Computed values

Compound & Space group & System & Method & Remark & Result & expt. \\
\hline
TaP (tantalum phosphide) & I4₁md & - & PBE & - & volume 15.9 Å³/atom & - \\
L12 Pt3In & Pm-3m & - & AM05 & without LO-TO splitting & top optical phonon 191 cm-1 & - \\
NiAgSn₂Al₂ & P-6m2 & - & PET-OMat-S (machine-learned potential) & - & lowest optical phonon at the zone centre (negative if imaginary) -122.1 cm⁻¹ & - \\
BP (boron phosphide) & P-6m2 & (0001)-plane biaxial strain: +1% & rev-vdW-DF2 & - & lowest optical phonon at the zone centre (negative if imaginary) 40.33 cm⁻¹ & - \\
Ru₂Ni & P-3m1 & - & r2SCAN & - & density of states within about 0.2 eV of the Fermi level 1.367 states/eV per atom; mean Fermi velocity 3.774 10⁵ m/s & - \\
ZnCr₂O₄ (zinc chromite) & I4₁/amd & - & PBE & - & energy of formation -1.89 eV/atom & ZnCr2O4 (Fd-3m): formation enthalpy = -1548.1 kJ/mol (298 K) \\
GaBAsBi & R3m & - & r2SCAN & doubtful: it includes the strain energy of another functional's geometry & energy of formation 0.24 eV/atom & - \\
PtNiGe2 & Pmn21 & - & PBE & - & density of states within about 0.2 eV of the Fermi level 0.300 states/eV per atom & - \\
SnSi3C2Ge2 & P3m1 & - & PET-OMat-S (machine-learned potential) & - & shear modulus (Hill average) 57.92 GPa; Young's modulus (Hill average) 144.3 GPa; elastic constant C11 159.8 GPa; elastic constant C12 54.90 GPa; elastic constant C13 49.25 GPa; elastic constant C33 233.4 GPa & - \\
Mg3Zn5O8 & Pm & -1% biaxial strain in the (001) plane & PBE & - & longest distance from Mg to its first shell of neighbours 2.006 Å; strain normal to the (001) plane 1.307 % & - \\
Zn₃SeTe₂ & C222 & - & vdW-DF-C09 & - & energy of formation -0.37 eV/atom & - \\
SnS₂ (tin disulfide) & - & two-dimensional structure & PBEsol & - & electron affinity 5.21 eV & - \\
LaPbAlZrO₆ & F-43m & lattice fixed to that of LaPbAlTiO₆ & r2SCAN & - & theoretical band gap 3.63 eV & - \\
Heusler TiNi₂Ga & Fm-3m & lattice fixed to that of TiNi₂Al & r2SCAN & - & density of states within about 0.2 eV of the Fermi level 0.796 states/eV per atom; mean Fermi velocity 3.022 10⁵ m/s; largest spin moment on one atom 0.000 μB & - \\
BaSrZr₂O₆ & Pmm2 & - & RPBE & - & theoretical smallest direct gap 3.601 eV & - \\
PbZnTe₂ & P-4m2 & lattice fixed to that of HgZnTe₂ & PBEsol & - & lowest optical phonon at the zone centre (negative if imaginary) -38.67 cm⁻¹ & - \\
Sc2LuAlO6 & P-6m2 & - & SevenNet-0 (machine-learned potential) & - & energy of formation -3.35 eV/atom & - \\
HfZr₂WI₁₂ & R-3m & - & LDA & - & density 5.037 g/cm³; mean distance to the nearest neighbour 2.737 Å; lattice constant a 7.845 Å; lattice constant c 38.37 Å; mean distance from the I site to its 2 nearest neighbours 2.775 Å & - \\
HfTa₂NbSi₄ & Pmm2 & - & PET-MAD-S 1.6 (machine-learned potential) & - & lowest optical phonon at the zone centre (negative if imaginary) -101.7 cm⁻¹ & - \\
Zr₂S₃Te & Pmn2₁ & (010)-plane biaxial strain: -2% & PBE & doubtful & density of states within about 0.4 eV of the Fermi level 0.390 states/eV per atom & - \\
CoSbS (cobalt antimony sulfide) & P2₁3 & - & PBE & - & volume 16.6 Å³/atom & CoSbS (Pmn21): volume = 17.15 Å³/atom (diffraction) \\
I (iodine) & Fmmm & - & PBEsol+D3 & - & volume 39.1 Å³/atom & I (Cmce): volume = 41.15 Å³/atom (100 K, diffraction) \\
MgZnTe2 & Pmn21 & - & PBEsol & - & lowest optical phonon at the zone centre (negative if imaginary) 36.09 cm⁻¹ & - \\
ScBiO₂Te & I4mm & - & MACE-MPA-0+D3(BJ) (machine-learned potential) & without LO-TO splitting & top optical phonon 475 cm-1 & - \\
Cd₅ZnS₆ & P3m1 & (0001)-plane biaxial strain: -1% & PBEsol & - & strain normal to the (0001) plane 0.865 % & - \\
WMoS2Se2 & Cm & -1.5% biaxial strain in the (100) plane & r2SCAN+rVV10 & - & hole mass (harmonic mean over directions) 0.873 m_e & - \\
VSe₂ (vanadium diselenide) & P-3m1 & - & HSE06 & not the ground state & largest spin moment on one atom 1.486 μB & - \\
NbCrN₂ & P4/mmm & +1.5% uniaxial deformation along [100] & PET-OMat-S (machine-learned potential) & - & energy relative to the unstrained cell 1.847 meV/atom; uniaxial stress, positive in tension 3.744 GPa & - \\
CePtSi2 & Cmcm & - & PBE & - & spin polarisation near the Fermi level 53.98 %; largest spin moment on one atom 0.341 μB & ordered moment = 0.45 μB (for Ce, averaged over a spin-density wave, at 0.3 K, by neutron diffraction, on a polycrystal) \\
SnGe₅Se₂Te₄ & Cm & +1% uniaxial deformation along [001] & PET-OMat-S (machine-learned potential) & - & volume 28.0 Å³/atom & - \\
SbB6N7 & Fmm2 & - & PET-OMat-S+D3(BJ) (machine-learned potential) & without LO-TO splitting & top optical phonon 1463 cm-1 & - \\
TaNbN₂ & Imm2 & - & PET-MAD-S 1.6 (machine-learned potential) & - & volume 10.8 Å³/atom & - \\